Calculated properties

1. double perovskite Ba2MgWO6 (Fm-3m): r2SCAN bulk modulus 136 GPa; vs lab value: bulk modulus = 137 GPa (powder, high-pressure equation of state)
2. PrCd3P3 (P63/mmc): r2SCAN bulk modulus 68 GPa